Calculated properties

NaLuS2 (R-3m) | vdW-DF2 | unit-cell edge length a 3.974 angstrom | c-axis lattice parameter 20.110 angstrom [expt.: a = 3.887, c = 19.706 Å (diffraction)]
V2GeC MAX phase | PBEsol | unit-cell edge length a 2.968 angstrom | c-axis lattice parameter 12.083 angstrom [expt.: a = 3, c = 12.25 Å (MAX phase)]